ScIr3Si7 (R-3c): calculated and measured properties

### Volume
| source | value | notes |
|---|---|---|
| measured | 14.70 Å³/atom | diffraction |
| r2SCAN | 14.78 Å³/atom | calculated |

### Density
| source | value | notes |
|---|---|---|
| measured | 8.403 g/cm³ | from lattice constants, X-ray diffraction |
| r2SCAN | 8.36 g/cm³ | calculated |